Computed values

ZnCoTiSb₂ (space group R3m) by r2SCAN+rVV10 → energy of formation -0.31 eV per atom
Zn₃Ba₃N₄ (space group P-1) by r²SCAN → largest atomic moment 0.21 μB, magnetisation 0.00 T, size of the spin polarisation at Fermi level 0.00 %, lead of parallel spins over the best other order -24 meV per magnetic atom
Ga₃C (space group C2) by r²SCAN → energy of formation 0.12 eV per atom
K4FeTe3 (space group P21/m) by r²SCAN → calculated band gap 1.69 eV
Ga2AlSbTe6 (space group P1) by r2SCAN+rVV10 → energy of formation -0.33 eV per atom
RbN (space group C2/m) by r²SCAN → largest atomic moment 0.13 μB, magnetisation 0.00 T, size of the spin polarisation at Fermi level 0.00 %, lead of parallel spins over the best other order -9 meV per magnetic atom
Cu₃IrMn₃Te (space group C2/m) by r²SCAN → largest atomic moment 3.79 μB, magnetisation 0.00 T, size of the spin polarisation at Fermi level 0.00 %, lead of parallel spins over the best other order -88 meV per magnetic atom
WZnN₂ (space group P6₃/mmc) by r²SCAN → volume 9.9 Å³ per atom
FeSi(001) surface (space group P2₁/c) by r²SCAN → surface energy 1.84 J/m²
Mn2SiO5 (space group I41/a) by r2SCAN+U → energy of formation -2.36 eV per atom
Y₄O₅ (space group C2/m) by r²SCAN → energy of formation -3.53 eV per atom
ZrScThP₂ON (space group R3m) by r²SCAN → volume 17.5 Å³ per atom
CoMn₄SiB₂ (space group I4/mcm) by r²SCAN → net moment 1.49 μB per atom
Nb₂Fe₂Lu₂Sr₃As₂N₆S (space group Immm) by r2SCAN+DMFT at 600 K with a fixed double counting → magnetic ions' share of the states at the poorer edge of the gap by DMFT, taken as 0 if there is no gap or a wide band sets it 0.00 %
VTi₃Mg₄N₈ (space group R-3m) by GGA-PBEsol → shear modulus 167 GPa, Young's modulus 399 GPa
BiVO4 (space group C2) by r²SCAN → net moment 0.00 μB per atom
Bi₂Ag₂O₃ (space group P-1) by r2SCAN+rVV10 → energy of formation -0.89 eV per atom
Ga₂Mn₃ (space group I4/mmm) by r²SCAN → lead of parallel spins with both orders on one structure -63.1 meV per magnetic atom, change of the lead of parallel spins for each 1% more volume 0.69 meV per magnetic atom, size of the moments with parallel spins over that in the opposed order 0.99
CoV₂Hf (space group Pmma) by r²SCAN (remark: the magnetic order is undecided) → net moment 0.00 μB per atom
Ca7Pm5Tl2Sn2N4 (space group P2/m) by r2SCAN+rVV10 → bulk modulus 69 GPa
Ta₄Cu₂O₁₁ (space group C2/c) by r²SCAN → density 8.18 g/cm³, energy above competing phases 34 meV/atom, cohesive energy 6.77 eV/atom
BaCu2O3 (space group I41/amd) by HSE → calculated least direct gap 2.76 eV, density 5.99 g/cm³, energy above competing phases 46 meV/atom
orthorhombic GeSe by r2SCAN+rVV10 → calculated band gap 0.09 eV [measured: band gap = 1.13 eV (single crystal, room-temperature absorption)]
Cr₂AuSbO₄ (space group P2₁/c) by r2SCAN+U+rVV10 → energy of formation -1.75 eV per atom
FeScAs₂ (space group P3m1) by r²SCAN → energy of formation -0.54 eV per atom
AlCu₃Te₄ (space group I-42m) by BEEF-vdW → net moment 0.00 μB per atom
Fe₆Ni₃TeO₁₅ (space group R3c) by r2SCAN+U → largest atomic moment 3.91 μB, magnetisation 0.00 T, lead of parallel spins over the best other order -172 meV per magnetic atom
NiRh3Al4 (space group I4/mmm) by r²SCAN → shear modulus 85 GPa, Young's modulus 224 GPa
Mo₄HfC₅ (space group P6₃/mmc) by r²SCAN → bulk modulus 335 GPa
Au₂SrO₄ (space group I4₁/a) by r2SCAN+rVV10 → energy of formation -1.29 eV per atom
Nb12Sb4H (space group P-4m2) by r²SCAN → net moment 0.00 μB per atom
ZnCuIr₂MgY (space group Cm) by r²SCAN → volume 16.4 Å³ per atom